Simulation summary

BiFeO3 [R3c], -1% biaxial strain in the (10-10) plane | SevenNet-l3i5 (machine-learned potential) | average volume per atom 13 Å^3/atom; vs experimental value: unstrained BiFeO3 (R3c): volume = 12.48 Å³/atom (diffraction)
Co₂AgAl₂ [R3̄m, #166] | EAM (force field) (remark: doubtful: it relaxed to a cell whose proportions differ from the given one's by over 8%) | bulk elastic modulus 115 GPa
ordered InP₀.₂As₀.₈ [R3m, #160] | PBE+D4 | frequency of the lowest Γ-point optical mode (negative values denote imaginary frequencies) 27.96 cm⁻¹
Sc3Fe4IrC2 [P4/mbm] | GGA-PBE | enthalpy of formation -0.1 eV per atom
ZrPtNi₂Si₄ [Pm, #6] | GGA-PBE | density of states N(E) averaged over approximately E_F ± 0.2 eV 0.382 states/eV per atom
hexagonal cadmium(II) telluride | GGA-PBEsol | average volume per atom 34 Å^3/atom; vs experimental value: CdTe (F-43m): volume = 34.01 Å³/atom (diffraction)
B3P2As [I-4m2] | HSE06@PBE | calculated VBM–CBM gap 1.8 eV
Mo2Co [I4/mcm] | GGA-PBEsol | average volume per atom 14 Å^3/atom